Simulation summary

Within mBEEF, Sc₃AlN₄ (I4/mmm, #139) (-0.5% biaxial strain in the (001) plane) is found to have an energy difference ΔE with respect to the unstrained lattice of 0.608 meV per atom and a mean in-plane stress σ∥ (positive = tensile) of -2.122 GPa.

Within PBEsol, Ga2Al4PNAs4 (Cm) is found to have a formation enthalpy of -0.42 eV atom⁻¹.

HfSn₂Te₆ (P3̄m1, #164) (+2% biaxial strain in the (0001) plane) was studied in r2SCAN+SOC, where its electronic DOS in a window of about ±0.2 eV centered on the Fermi energy equals 0.224 states/eV per atom.

Sc₃ZnIn₃Si₂ (P6̄2m, #189) was studied in PET-OMAD-S (machine-learned potential), where its formation enthalpy equals -0.43 eV atom⁻¹.

Within r²SCAN, Zr₂Te₃SeCl₄ (Cm, #8) (+4.5% shear strain between [100] and [010]) (remark: without LO-TO splitting) is found to have a maximum zone-center phonon frequency (no LO-TO splitting) of 281 cm^-1.

Within r2SCAN+SOC, LaPt₂AgSi₂ (P3̄m1, #164) is found to have an electronic DOS in a window of about ±0.2 eV centered on the Fermi energy of 0.497 states/eV per atom.

HfTaW (Imma) was studied in PBEsol, where its bulk modulus equals 200 GPa.

HfZrTi₈Mn₂ (P1̄, #2) was studied in PET-OMat-S (machine-learned potential), where its bulk modulus equals 117 GPa.

Measurements on unstrained ZnGeP2 (I-42d) find a band gap of 2.0 eV (single crystal, absorption edge and electroreflectance). chalcopyrite ZnGeP2 (I-42d) (-1.5% biaxial strain in the (001) plane) was studied in HSE06, where its computed bandgap equals 1.84 eV.

Within r²SCAN, Lu₂BiAsO₈ (C2, #5) (+2.4% biaxial strain in the (001) plane) is found to have a direction-averaged n(0) of 2.143.

Within r²SCAN, Ga3BP4 (P-4m2) (+2.25% biaxial strain in the (001) plane, other dimensions held) (remark: without LO-TO splitting) is found to have a maximum zone-center phonon frequency (no LO-TO splitting) of 622 cm^-1.

Experimentally, CdSe (P63mc) has a volume of 28.05 Å³/atom (diffraction). zinc-blende CdSe (F-43m) was studied in PBEsol, where its volume per atom equals 28.1 Å³/atom.

Within HSEsol, ReIr₅ (Cmmm, #65) (-1.5% biaxial strain in the (001) plane) is found to have an electronic DOS in a window of about ±0.2 eV centered on the Fermi energy of 0.547 states/eV per atom, an energy difference ΔE with respect to the unstrained lattice of 15.50 meV per atom and a mean in-plane stress σ∥ (positive = tensile) of -12.38 GPa.

Within LDA, Zr₄InC₂Se (P6̄m2, #187) is found to have a formation enthalpy of -1.07 eV atom⁻¹.

Within LDA, B₅P₃BiSb (R3m, #160) is found to have an electronic DOS in a window of about ±0.2 eV centered on the Fermi energy of 0.073 states/eV per atom.

In experiments on unstrained GeS (orthorhombic layered, Pnma), the band gap is 1.69 eV (80 K, optical absorption). Within HSE12s, GeS (germanium monosulfide) (P3m1, #156) (-1% biaxial strain in the (0001) plane) is found to have a computed bandgap of 1.05 eV.